Task: estimate the DFT (r2SCAN) result for lead orthosilicate (Pb2SiO4) (space group Pnma, #62) (at 5 GPa).
Answer: atomic volume 14.1 Å³ per atom
As measured, Pb2SiO4 (C2) at ambient pressure has a volume of 16.01 Å³/atom (diffraction).

Q: What does hybrid DFT (HSE06) give for ordered Nb3Al0.5Ga0.5 (space group Pm-3, #200)?
A: The computed energy band gap is 0.00 eV.

Q: What does DFT-PBEsol give for La6As2P3Te (space group C2/m)?
A: The elastic-constant Debye temperature TD is 292.2 K.

Q: What does DFT-PBEsol give for Cd4Zn4Se7Te (space group Pmm2) (+1.5% shear strain between [001] and [100])?
A: The hole effective mass (harmonic mean over directions) is 0.176 mₑ, the energy relative to the unstrained structure is 0.494 meV/atom and the shear stress is 0.416 GPa.

Q: What does HSEsol give for tritin tetroxide (Sn3O4) (space group P21/c, #14)?
A: The computed energy band gap is 2.41 eV.
In experiments on Sn3O4 (P21/c), the band gap is 2.61 eV (nanostructure, diffuse reflectance).

Q: What does DFT-PBEsol give for SrCoSn2Ge (strontium cobalt tin germanide) (space group I4mm, #107)?
A: The atomic volume is 21.9 Å³ per atom.

Q: What does DFT-PBEsol give for FeCu3C6N6 (space group P-31m, #162) ((11-20) plane strained biaxially by -1%)?
A: The net magnetic moment μ is 0.06 μB/atom.

Task: estimate the LAK result for the Mn-Ni-Ga compound MnNi6Ga (space group P4/mmm, #123) (-1.6% uniaxial strain parallel to [001]).
Answer: DOS near EF (about ±0.2 eV) 0.420 states/eV per atom, near-EF spin polarization -26.91 % and maximum local spin moment 3.714 μB

Q: What does PBEsol+SOC give for the Pr-Pd-In compound PrPd2In (space group Fm-3m, #225)?
A: The DOS near EF (about ±0.2 eV) is 2.212 states/eV per atom, the maximum local spin moment is 1.828 μB and the maximum absolute local orbital moment is 1.645 μB.

Q: What does hybrid DFT (HSE06) give for B2SbAs (space group Cm, #8) (+3% uniaxial strain parallel to [100])?
A: The computed energy band gap is 1.13 eV.

Q: What does DFT-PBEsol give for ordered Zr0.75Ti0.25Se (space group Fdd2, #43) ((100) plane strained biaxially by -2.4%)?
A: The DOS near EF (about ±0.4 eV) is 0.464 states/eV per atom, the energy relative to the unstrained structure is 15.47 meV/atom and the average in-plane normal stress (+ tensile, − compressive) is -5.617 GPa.

Task: estimate the DFT-PBEsol result for the Ti-Cd-Sn compound Ti6CdSn (space group Pmm2, #25).
Answer: atomic volume 17.3 Å³ per atom